How well do first-principles methods describe C36H30N4 (P-1)?

Volume. Calculations give 9.113 Å³/atom with PBEsol+D3(BJ), 9.53 Å³/atom with rVV10 and 9.48 Å³/atom with r²SCAN+rVV10. Experiment gives 10.29 Å³/atom (296 K, diffraction).